NbMoAgAl5 (Pmm2) | BEEF-vdW | volume: 16.0 Å³ per atom
SnReS4 (C2/m) | r²SCAN+rVV10 | density of states N(E) averaged over approximately E_F ± 0.2 eV: 0.325 states/eV per atom | spin polarization near E_F: 50.28 % | maximum local spin moment: 1.801 μ_B
Ta2Se (P4/nmm), -1% biaxial strain in the (001) plane | BEEF-vdW | density of states N(E) averaged over approximately E_F ± 0.2 eV: 0.742 states/eV per atom | strain energy: 3.869 meV/atom | mean in-plane stress σ_∥ (positive = tensile): -2.989 GPa
BaVBr6 (R-3) | PBEsol | net magnetic moment μ: 0.12 Bohr magnetons per atom
InGaAl4Se6 (Cm) | HSE06+D3 | volume: 26.4 Å³ per atom
SiN2 (Pa-3), +1.2% uniaxial strain along [001] | LDA (remark: doubtful) | average electron effective mass: 0.51 m0
PbHg3S2Se2 (Pmm2), Aem2 order | r2SCAN | volume: 30.0 Å³ per atom
Mn3FeNi4 (P2/m) | PBEsol | volume: 11.6 Å³ per atom
Sc5SeS4 (Immm), -1.5% strain along [100], no Poisson relaxation | r2SCAN | density of states N(E) averaged over approximately E_F ± 0.2 eV: 0.534 states/eV per atom | strain energy: 2.217 meV/atom | applied uniaxial stress (σ > 0 for tension): -2.665 GPa
Hg2Ge2PAs3 (Pc) | r2SCAN | volume: 24.7 Å³ per atom
BaAl2Hf2O8 (P-3), constrained to the BaAl2Ti2O8 lattice | LDA+U | average electron effective mass: 0.47 m0
InGaAs2 (Imma) | PBEsol | density of states N(E) averaged over approximately E_F ± 0.4 eV: 0.537 states/eV per atom | energy relative to the P4/mmm ordering: -15.61 meV/atom
CoPt2Ni8 (C2/m) | r2SCAN | heat of formation: -0.05 eV/atom
NdPd2Ge2 (I4/mmm) | PBEsol | density of states N(E) averaged over approximately E_F ± 0.2 eV: 2.111 states/eV per atom | spin polarization near E_F: 66.86 % | maximum local spin moment: 3.079 μ_B
BaZnPbGa2 (Imm2) | r2SCAN | Debye temperature from elastic constants: 203.6 K
Co5Si3 (Cmmm) | r²SCAN-L | density of states N(E) averaged over approximately E_F ± 0.2 eV: 0.461 states/eV per atom | spin polarization near E_F: 12.73 % | maximum local spin moment: 0.686 μ_B
TaNb2MoS8 (P-6m2) | r²SCAN+D3(BJ) | lattice parameter a: 3.287 angstrom | unit cell dimension c: 24.45 angstrom | density ρ: 5.219 g/cm^3 | mean nearest-neighbour distance: 2.452 angstrom
Co6Sn5Al (Cmmm), spin-polarized, FM | HSE06 (remark: doubtful: it relaxed to a cell whose proportions differ from the given one's by over 8%) | volume: 15.0 Å³ per atom
ScWF6 (Fm-3m) | mBEEF | density of states N(E) averaged over approximately E_F ± 0.2 eV: 1.498 states/eV per atom
LaMnSbO6 (P312), under 3 GPa | HISS | net magnetic moment μ: 0.33 Bohr magnetons per atom
Mg2LaSbO6 (R3) | r2SCAN | average electron effective mass: 0.48 m0
Al5AsSe4 (Immm) | r2SCAN | heat of formation: -0.45 eV/atom
titanium(IV) oxide (Pnma) | HSE06 | computed lowest direct bandgap: 4.971 eV; vs experiment: TiO2 (anatase, I41/amd): smallest direct gap = 3.5 eV
MgVO3 (Cmcm), -3% biaxial strain in the (010) plane | OFR2 | reflectance (589 nm): 16.34 % | 589 nm refractive index: 2.184 | extinction coefficient at 589 nm: 0.552 | 193 nm refractive index: 2.095 | extinction coefficient at 193 nm: 1.010
disodium hexafluoroiridate (P-31m), under 15 GPa | PBEsol+SOC | maximum local spin moment: 0.226 μ_B | highest atom-resolved orbital moment m_L in absolute value: 0.316 μ_B
Ba4Ti3O10 (I4/mmm) | HSE06 | computed lowest direct bandgap: 3.314 eV
silicon(IV) oxide (P21), strained +1.5% in shear between [100] and [010] | MS0 | m_h* (harmonic average over directions): 2.771 m0 | strain energy: 0.312 meV/atom | shear component of the stress tensor: 0.423 GPa
corundum-type divanadium trioxide (R-3c) | PET-OMat-S (machine-learned potential) | volume: 10.7 Å³ per atom; vs experiment: volume = 9.91 Å³/atom (diffraction)
Mg2TiS4 (P-3m1) | PBEsol | Debye temperature from elastic constants: 334.1 K
Ti3RuRh2 (P4/mmm) | LDA | reflectance (589 nm): 50.44 % | 589 nm refractive index: 4.098 | extinction coefficient at 589 nm: 2.662 | 193 nm refractive index: 0.879 | extinction coefficient at 193 nm: 2.646
Zr4RhCu (Cmmm) | PET-MAD-S 1.6 (machine-learned potential) | volume: 19.3 Å³ per atom
MgPd2Zn (Fm-3m) | HSE06 | computed VBM–CBM gap: 0.00 eV